Simulation summary

Compound & Space group & System & Functional & Remark & Result & measured \\
\hline
Sn2SeTe & R-3m & (11-20) surface, 4.3 Å film & HSEsol & - & E$_{vac}$ − E$_{VBM}$ 5.1 eV & - \\
Ag3 Cl1 F2 & I4/mmm & - & PBE & doubtful: the cell is unstable against strain in DFT & C$_{44}$ 1.25 GPa; Poisson's ratio ν$_{H}$ in the Hill approximation 0.442 & - \\
(001)-oriented ordered Zr$_{0.5}$Ti$_{0.5}$Si$_{2}$ surface & C2/m & film 21.7 angstroms in thickness & r2SCAN & - & average DOS within approximately ±0.2 eV of the Fermi level 0.223 states/eV per atom & - \\
(100)-oriented As2 Co1 Ni1 Sr1 surface & I$\bar{4}$m2 & film 8.1 angstroms in thickness & PBE & - & net magnetization 0.1 μ_B/atom & - \\
(0001)-oriented alpha-quartz silica surface & - & film 5.4 angstroms in thickness & r2SCAN & - & EA 4.5 eV & SiO2 (amorphous): electron affinity = 0.9 eV (300 K, approximate) \\
Mn1 Nb1 P1 & Pnma & - & PBEsol & - & lattice parameter a 6.090 Å; b 3.577 Å; c-axis length 7.041 Å; calculated density 7.745 g/cc; average nearest-neighbor distance ⟨d$_{NN}$⟩ 2.371 Å; minimum nearest-neighbour distance 2.269 Å & a = 6.182, b = 3.557, c = 7.219 Å (single crystal, 293 K, single-crystal X-ray diffraction, on the paper's own axes) \\
LiCu3 & I4/mmm & neutral Cu vacancy (site 2 of 2), 32-atom cell & PBE & - & average DOS within approximately ±0.4 eV of the Fermi level 0.323 states/eV per atom & - \\
BiSb3Se4Te2 & Pm & sheet, 2 layers & HSE06 & - & E$_{vac}$ − E$_{VBM}$ 5.4 eV & - \\
S4 Sn1 V1 & P2/m & sheet, 2 monolayers & LDA & - & workfunction 6.1 eV & - \\
(0001)-oriented corundum vanadium sesquioxide surface & - & film 4.7 angstroms in thickness & r2SCAN+D3(BJ)-ATM & doubtful: it includes the strain energy of another functional's geometry & surface energy 1.8 J/m^2 & - \\
C1b MnPtSb & - & neutral Sb$_{Pt}$, 24 atoms per supercell & PBEsol & - & average DOS within approximately ±0.4 eV of the Fermi level 0.390 states/eV per atom; spin polarization near the Fermi level 2.35 %; total spin moment per cell 34.55 μ_B; largest atomic spin magnetic moment 3.889 μ_B & - \\
ordered Ni$_{2}$Ge$_{0.5}$Si$_{0.5}$ & Pmn2$_{1}$ & - & PET-OMat-S (machine-learned potential) & - & formation enthalpy -0.4 eV per atom & - \\